Computed values

We ran PBE on α-La2S3 and found that its longitudinal sound velocity is 4.77 km/s, its vT is 2.56 km/s and its Debye temperature TD is 289 K. When it is measured, the Debye temperature is 317 K (α). When Tl2Hg3Te4 in No. 15 is calculated with SCAN, the formation enthalpy is -0.2 eV atom⁻¹. When zinc-blende CuBr is calculated with revPBE+D3, the ω_max(Γ) with LO-TO splitting is 169 cm^-1 and the longitudinal-optical (LO) phonon frequency at the Brillouin zone center is 169 cm^-1. As measured, it has a zone-centre LO phonon of 20.7 meV (zincblende, 4 K). We ran r2SCAN+rVV10 on ScF3 in Pm-3m and found that its B0 is 100 GPa. When it is measured, the bulk modulus is 61 GPa (290 K, neutron powder diffraction). When 3R-CuAlO2 is calculated with PBE0, the lattice constant a is 2.855 angstrom and the unit-cell edge length c is 16.928 angstrom. Measurements on CuAlO2 (R-3m) find a = 2.854, c = 16.926 Å (delafossite, single crystal, hexagonal setting, single-crystal X-ray diffraction). We ran HSEsol on tetragonal PbTiO3 in P4mm and found that its lattice constant a is 3.818 angstrom and its unit-cell edge length c is 4.343 angstrom. In the lab, it shows a = 3.898, c = 4.151 Å (macedonite). We ran PBE on alpha-AgGaO2 in No. 166 and found that its calculated bandgap is 0.6 eV. In the lab, it shows a band gap of 2.38 eV (α, delafossite). When zinc-blende ZnTe is calculated with r2SCAN+rVV10 (remark: of the electrons alone, at long wavelengths), the refractive index n is 2.79 and the optical birefringence is 0.000. In experiments on it, the refractive index is 3.1 (single crystal, at 590 nm).